Formula; Space group; System; observed; Method; Remark; Result
Ba2Cu2CoO2S2; I4/mmm; under an applied pressure of 6 GPa; -; EV93; -; magnetic moment 0.23 μ_B/atom
Mg4HgS2Se3; R3m; +1.2% shear strain between [11-20] and [0001]; -; r2SCAN meta-GGA; -; "ΔE vs. the undeformed cell 0.175 meV per atom; shear stress component 0.185 GPa"
Ni3Zn3Si; R-3m; at the lattice parameters of Ni3Zn3Ga; -; rev-vdW-DF2; -; calculated electronic band gap 0.00 eV
RuRh3Al4; P4/mmm; -; -; DFT (PBEsol); -; "lowest optical phonon frequency at Γ (imaginary shown as negative) 97.41 cm-1; ab-plane electron-phonon resistivity at room temperature 5.008 μΩ cm; phonon-limited resistivity along the c axis at room temperature 4.276 μΩ cm; total EPC strength λ 0.100; electronic MFP λe (T = 300 K) 48.13 nm"
Ga3Al2AsSb4; R3m; -; -; HISS; doubtful; calculated smallest valence-to-conduction band gap at the same k-point 0.466 eV
Sc5Co4Ni; P4/mmm; +1.6% strain applied along the [100] axis; -; HSE06 hybrid DFT; -; stress along the uniaxial loading direction (positive for tension) 2.367 GPa
Ruddlesden-Popper K3Zn2F7; -; ε_biax = +0.8% in the (100) plane; unstrained K3Zn2F7 (I4/mmm): a = 4.06, c = 21.171 Å (diffraction); r2SCAN meta-GGA; -; "cell length c 21.26 Å; density 3.620 g/cc; average nearest-neighbour interatomic distance 2.197 Å; min. Zn–1NN distance 2.014 Å; first-shell Zn bond distance (max.) 2.047 Å; relative change in the (100) interplanar spacing -0.529 %"
Hf4N4SO; Cmmm; -; -; r2SCAN meta-GGA; doubtful; electron band mass 0.36 m_0